First-principles data

TiIr2NiSi4 [Pm, no. 6], under +3.38% shear between [100] and [010] | DFT-PBE | DOS near EF (about ±0.2 eV): 0.564 states/eV per atom | E(ε) − E(0): 1.514 meV/atom | shear stress component: 0.971 GPa
PbGe [F-43m, no. 216] | vdW-DF-cx | DOS near EF (about ±0.2 eV): 0.176 states/eV per atom | average Fermi velocity: 7.970 10⁵ m/s | shear modulus (VRH average): 16.64 GPa | E_Hill: 43.69 GPa | C11: 55.38 GPa | C44: 20.33 GPa
RuMo4 [I4/mmm, no. 139], at 4.5 GPa | DFT-PBEsol | DOS near EF (about ±0.2 eV): 0.854 states/eV per atom
AgAuSn [I4/mmm, no. 139], +3% strain along [110], no Poisson relaxation | DFT-PBEsol | DOS near EF (about ±0.2 eV): 0.355 states/eV per atom | applied uniaxial stress (σ > 0 for tension): 3.890 GPa
face-centered cubic Al, at 3 GPa | rSCAN | DOS near EF (about ±0.2 eV): 0.346 states/eV per atom | average Fermi velocity: 15.37 10⁵ m/s
Au2Bi2PNCl2 [R3m, no. 160], at 1.5 GPa | rVV10 | DOS near EF (about ±0.2 eV): 0.317 states/eV per atom
bcc Ni | DFT-r2SCAN | DOS near EF (about ±0.2 eV): 1.409 states/eV per atom | average Fermi velocity: 3.095 10⁵ m/s | spin polarization near the Fermi level: -79.23 % | largest single-site spin moment (m_max): 0.689 μB; vs observed: Ni (Fm-3m): ordered moment = 0.62 μB (for Ni, neutron scattering)
Fe2Pt3Pd3 [P4mm, no. 99], lattice parameters set to Fe2Pt3Ni3 values | DFT-PBEsol | DOS near EF (about ±0.2 eV): 1.061 states/eV per atom | spin polarization near the Fermi level: -47.53 % | largest single-site spin moment (m_max): 2.990 μB
Re2SSeTe2 [P3m1] | DFT (LDA) | DOS near EF (about ±0.2 eV): 0.915 states/eV per atom
Li3Ga2 [R-3m, no. 166], lattice parameters set to Li3Al2 values | DFT-PBEsol | DOS near EF (about ±0.2 eV): 0.195 states/eV per atom
Ag3Al3AuSb [Pmm2, no. 25] | DFT-PBE | DOS near EF (about ±0.2 eV): 0.338 states/eV per atom
rock-salt SnSb | DFT-PBEsol | DOS near EF (about ±0.2 eV): 0.448 states/eV per atom | average Fermi velocity: 13.39 10⁵ m/s
HfWS8 [P422] | DFT-PBE | DOS near EF (about ±0.2 eV): 0.301 states/eV per atom
Sr2TiRuO6 [I4/m, no. 87] | DFT-r2SCAN | DOS near EF (about ±0.2 eV): 0.218 states/eV per atom | spin polarization near the Fermi level: -100 % | largest single-site spin moment (m_max): 1.439 μB
HfSi [Cmmm, no. 65], lattice parameters set to TiSi values | DFT-r2SCAN | DOS near EF (about ±0.2 eV): 0.297 states/eV per atom | average Fermi velocity: 7.298 10⁵ m/s
Pd2HgCoO4 [C2/m, no. 12] | WC | DOS near EF (about ±0.2 eV): 0.456 states/eV per atom
SnGe6C [P3m1, no. 156], +3% strain along [0001], no Poisson relaxation | DFT-r2SCAN | DOS near EF (about ±0.2 eV): 0.049 states/eV per atom | E(ε) − E(0): 10.29 meV/atom | applied uniaxial stress (σ > 0 for tension): 5.180 GPa
TiTaSiGe [Pmm2, no. 25] | DFT-PBE | DOS near EF (about ±0.2 eV): 0.486 states/eV per atom
Hf3ZrC4 [Cmmm], +1.5% uniaxial strain along [100] | rev-vdW-DF2 | DOS near EF (about ±0.2 eV): 0.138 states/eV per atom
LaSb2As3 [P-6m2], +1.5% biaxial strain in the (10-10) plane | revPBE (remark: doubtful) | DOS near EF (about ±0.2 eV): 0.341 states/eV per atom
CrSe2, 2D sheet, uniaxially strained in-plane by +2%, normal to a shortest lattice vector | DFT (LDA) | DOS near EF (about ±0.2 eV): 0.872 states/eV per atom | spin polarization near the Fermi level: 88.54 % | largest single-site spin moment (m_max): 2.278 μB | E(ε) − E(0): 2.134 meV/atom | uniaxial stress (tension positive): 1.084 N/m
TiPt3Si3Ge [Pm, no. 6], -2% [010] uniaxial strain | DFT-PBEsol | DOS near EF (about ±0.2 eV): 0.577 states/eV per atom
beta-Nb2N, -3.6% isotropic strain within the (0001) plane | WC (remark: doubtful: the k-mesh, or the interpolation on it, may be too coarse) | DOS near EF (about ±0.2 eV): 0.371 states/eV per atom
CoS [P4/nmm, no. 129], lattice parameters set to FeS values | LDA (VWN) | DOS near EF (about ±0.2 eV): 1.051 states/eV per atom | average Fermi velocity: 2.478 10⁵ m/s | spin polarization near the Fermi level: 18.16 % | largest single-site spin moment (m_max): 0.216 μB